Calculated properties

Compound & Space group & Case & Theory & Remark & Result & observed \\
\hline
Rb$_{3}$KAg$_{2}$Sb$_{2}$ & #6 & Te substituting for Sb ($\mathrm{Te_{Sb}}$) (site 2 of 2), 1/8 substitution & HISS & - & computed widest band gap in the vicinity of the Fermi level 1.313 eV; maximum local spin moment 0.053 μB & - \\
Co5NiGa6 & - & (010) film, about 12 Å thick ({110} on the underlying cubic axes), with Fe for the outermost Co & r2SCAN & doubtful & vacuum work function 4.54 eV & - \\
cubic palladium diselenide & - & - & vdW-DF & - & density of states within about 0.4 eV of the Fermi energy 0.558 states/eV per atom & - \\
Fr2Tl3I5 & C2/m & - & PBEsol & - & atomic volume 48.3 Å3/atom & - \\
Fe$_{3}$Si$_{4}$ & #12 & (010) surface plane, 9.0 Å thick & HSE06 & doubtful: it includes the strain energy of another functional's geometry & specific surface energy 1.64 J m⁻² & - \\
CaPt$_{3}$Si & #107 & - & HSE06 & - & E$_{f}$ -1.05 eV/atom & - \\
SrPt$_{3}$Si$_{2}$ & #194 & - & OFR2 & - & density of states within about 0.4 eV of the Fermi energy 0.369 states/eV per atom & - \\
Pd$_{2}$AuIn$_{2}$ & - & film, in (100) orientation,, ≈11-Å-thick layer with the outermost In substituted by Sn, indices in the ordered crystal's lattice basis & PBEsol & - & computed band gap E$_{g}$ 0.00 eV & - \\
RuWO$_{5}$ & #38 & (110) surface plane, 4.0 Å thick & TM & doubtful: a missing or small moment may come from starting with too little spin, or none & VBM depth below vacuum 6.76 eV & - \\
Li4Ge2S5O & Cm & - & HSE06 & - & E$_{f}$ -1.06 eV/atom & - \\
TiCo2Se3 & P21/m & sheet, 1 layer & rVV10 & - & vacuum work function 5.04 eV & - \\
Pb$_{3}$TeO$_{4}$I$_{2}$ & #38 & (010) surface plane, 5.7 Å thick & r2SCAN+rVV10 & - & VBM depth below vacuum 6.51 eV & - \\
LaScAl$_{2}$O$_{6}$ & #44 & - & PBEsol & - & computed band gap E$_{g}$ 3.70 eV & - \\
Hf$_{6}$Fe$_{5}$Ni & #71 & (001) surface plane, 6.6 Å thick & mBEEF & - & density of states within about 0.2 eV of the Fermi energy 0.815 states/eV per atom; spin polarization around the Fermi energy -39.26 %; maximum local spin moment 1.745 μB & - \\
ScPtCu & #107 & (100) surface plane, 8.4 Å thick & HSEsol & doubtful: it includes the strain energy of another functional's geometry & specific surface energy 1.86 J m⁻² & - \\
vacancy-ordered double perovskite Cs2TeCl6 & Fm-3m & neutral Cl vacancy, 36-atom cell & PBE0@PBE & - & computed widest band gap in the vicinity of the Fermi level 2.276 eV; computed HOMO-LUMO energy gap ΔE$_{HL}$ 2.276 eV; net spin magnetisation per cell 0.999 μB; maximum local spin moment 0.288 μB & undoped Cs2TeCl6 (Fm-3m): optical gap = 2.51 eV (powder, optical absorption edge) \\
Au$_{8}$Ge & #139 & (110) surface plane, 6.2 Å thick & HSE06 & doubtful & density of states within about 0.2 eV of the Fermi energy 0.352 states/eV per atom & - \\
SrAu3Ge & C2/m & neutral Ge vacancy, 30-atom cell, from the pure elements & PBEsol & - & defect formation energy 1.55 eV & - \\
ordered ZnS$_{0.6}$Se$_{0.4}$ & #44 & (100) surface plane, 7.7 Å thick & HSE06 & - & VBM depth below vacuum 6.59 eV & - \\
CsRhSe2 & P-3m1 & - & vdW-DF2 & without LO-TO splitting & highest optical phonon frequency at Γ 198 cm⁻¹ & - \\
Mg3Cd5Te8 & Pm & Bi substituting for Te (site 4 of 8), 1 in 16 & HSE06 & doubtful: it includes the strain energy of another functional's geometry & ΔE$_{sub}$ 2.58 eV & - \\
AgCu$_{3}$ & #129 & (001) surface plane, 13.7 Å thick & PBEsol & - & specific surface energy 1.06 J m⁻² & - \\
BaIrAlO$_{6}$ & #149 & (11-20) surface plane, 10.1 Å thick & r2SCAN+D3(BJ) & - & electron affinity (EA) 5.65 eV & - \\
RuCo$_{6}$ & #148 & (10-11) surface plane, 4.1 Å thick & r2SCAN+rVV10 & doubtful: it includes the strain energy of another functional's geometry & specific surface energy 2.98 J m⁻² & - \\